CsCl-type CuZr (+3% biaxial strain in the (111) plane) was studied in revPBE, where its total magnetic moment per atom equals 0.2 μB/atom.
ordered InAs0.5Sb0.5 (space group No. 115) was studied in PBEsol (remark: doubtful: the k-mesh, or the interpolation on it, may be too coarse), where its longitudinal wave velocity of the polycrystalline aggregate equals 3.683 km s⁻¹, its shear sound speed (polycrystalline) equals 1.924 km s⁻¹ and its Θ_D (elastic) equals 203.4 K.
Within PBE, HfWN2 (space group No. 174) (-2.25% biaxial strain in the (0001) plane) is found to have a N(E) within ~0.4 eV of E_F of 0.150 states/eV per atom and a half-trace of the in-plane stress tensor (compression negative) of -14.74 GPa.
Within PBE, In3Al2N2Sb3 (space group No. 44) is found to have an average volume per atom of 24 Å3/atom.
Within PBE, ordered PtGe0.5Si0.5 (space group No. 31) (remark: without LO-TO splitting) is found to have a maximum zone-center phonon frequency (no LO-TO splitting) of 380 cm-1.
Within SevenNet-0+D3(BJ) (machine-learned potential), ordered Ta0.5Nb0.5P (space group No. 44) is found to have a wavenumber of the lowest-lying optical phonon at the Brillouin zone centre (negative if imaginary) of 119.4 cm-1.
CuSrLaTeO6 (space group No. 216) was studied in PBE (remark: doubtful), where its N(E) within ~0.2 eV of E_F equals 0.120 states/eV per atom.
SnSi13 (space group No. 146) was studied in LDA, where its average volume per atom equals 20 Å3/atom.
Within optB88-vdW, bilayer calcium ruthenate (space group No. 139) is found to have a N(E) within ~0.4 eV of E_F of 0.417 states/eV per atom, a spin polarization P close to the Fermi level of -24.49 % and a highest spin moment of any atom of 1.331 μ_B. Experiment gives Ca3Ru2O7 (orthorhombic double-layered perovskite, AF-b phase, Cmc21) an ordered moment of 1.8 μB (single crystal, for Ru, 3.5 K, magnetic neutron diffraction).
Within LDA, LaMnSi (space group P4/nmm) (spins alternating (100) planes) is found to have a total magnetic moment per atom of 0.0 μB/atom. Experimentally, LaMnSi (PbFCl type, P4/nmm) has a saturation moment per atom of 0.08 μB.
NbW2Mo (space group No. 12) (C2/m order with 44% unlike pairs) was studied in PET-OMAD-S (machine-learned potential), where its energy relative to the P2/m ordering equals -0.281 meV atom⁻¹.
An atomically thin sheet of Ga3P2N was studied in PBEsol, where its VBM depth below vacuum equals 4.9 eV.
B1 barium telluride (-3% uniaxial strain along [111]) was studied in GW (G0W0 from PBE), where its calculated direct band gap equals 2.843 eV.
Within PBEsol, Ag2NiSn (space group No. 25) is found to have a heat of formation of 0.0 eV/atom.
ordered Si0.5Sn0.5 (space group No. 194) was studied in optB86b-vdW, where its heat of formation equals 0.4 eV/atom.
Within HSE06@PBE, an atomically thin sheet of tungsten sulfoselenide (+0.75% uniaxial strain along a shortest lattice vector) is found to have a calculated direct band gap of 2.132 eV.